1. Zn$_2$GeSiN$_4$ (space group P2$_1$): GW (G0W0@r2SCAN) calculated band gap 4.45 eV
2. BiKRb$_2$ (space group P6$_3$/mmc): HSE06 calculated band gap 0.41 eV
3. Ir$_2$CaSrN$_2$ (space group P$\bar{4}$m2): HSE06 calculated band gap 0.00 eV
4. Ru$_3$VTi$_2$ (space group P4/mmm): r2SCAN calculated band gap 0.00 eV
5. AlTlNa$_2$O$_4$ (space group I$\bar{4}$): HSE06 calculated band gap 3.05 eV
6. K$_3$AsF$_6$ (space group P2$_1$/c): HSE06 calculated band gap 6.05 eV
7. CoZnMg$_{14}$O$_{16}$ (space group P4/mmm): HSE06 calculated band gap 4.67 eV
8. UNiNaS$_4$ (space group P2$_1$/m): r2SCAN calculated band gap 0.00 eV
9. IrRuYSi$_2$ (space group I$\bar{4}$m2): HSE06 calculated band gap 0.00 eV
10. InSb2Se4Br (space group C2/m): HSE06 calculated band gap 1.60 eV [observed: band gap 1.35 eV (UV-vis diffuse reflectance)]
11. Pm$_2$NdCe$_3$N$_6$ (space group C2/m): r2SCAN (remark: 4f levels left out) calculated band gap 0.00 eV
12. AlNbTa$_6$ (space group Cmmm): r2SCAN calculated band gap 0.00 eV
13. ScMnY$_2$S$_6$ (space group P2$_1$/c): HSE06 calculated band gap 1.03 eV
14. Li(NH3)B3H8 (space group Cc): HSE06 calculated band gap 7.40 eV
15. SnGaLa (space group Cc): r2SCAN calculated band gap 0.00 eV
16. NbPdS2 (space group P63/mmc): HSE06 calculated band gap 0.00 eV
17. In$_2$NaCs$_3$Br$_6$ (space group C2/m): HSE06 calculated band gap 3.42 eV
18. CrRbP$_2$Se$_2$S$_5$ (space group C2): HSE06 calculated band gap 2.81 eV
19. ScUZr2N4 (space group P2/m): HSE06 calculated band gap 0.00 eV
20. ZnTbCsS$_3$ (space group Cmcm): HSE06 (remark: 4f levels left out) calculated band gap 3.56 eV
21. C$_{14}$H$_{34}$N$_{12}$O$_{12}$S$_4$ (space group P$\bar{1}$): HSE06 calculated band gap 5.13 eV
22. TlCsB$_2$Cl$_8$ (space group R$\bar{3}$): HSE06 calculated band gap 5.95 eV
23. BaPdO$_5$As (space group C2/c): HSE06 calculated band gap 1.49 eV
24. ZnSe (space group R3m): r2SCAN calculated band gap 1.91 eV [observed: ZnSe (cubic, F-43m): band gap 2.67 eV (300 K)]
25. B2 CeP: HSE06 calculated band gap 0.00 eV
26. C$_{12}$H$_{12}$N$_2$OS (space group P2$_1$): HSE06 calculated band gap 4.03 eV
27. Ti$_2$FeMnO$_6$ (space group P1): HSE06 calculated band gap 2.64 eV
28. Sn$_2$IrBa (space group Cmcm): r2SCAN calculated band gap 0.00 eV
29. C$_{12}$H$_{16}$Br$_2$N$_2$Na$_2$O$_7$S$_2$ (space group C2): r2SCAN+rVV10 calculated band gap 3.51 eV
30. BiBa$_3$RbO$_6$ (space group R$\bar{3}$c): HSE06 calculated band gap 3.13 eV
31. K2Ca3Si3O10 (space group P-1): HSE06 calculated band gap 5.85 eV
32. Zn$_3$Si$_4$O$_{12}$H$_2$ (space group P$\bar{1}$): HSE06 calculated band gap 5.83 eV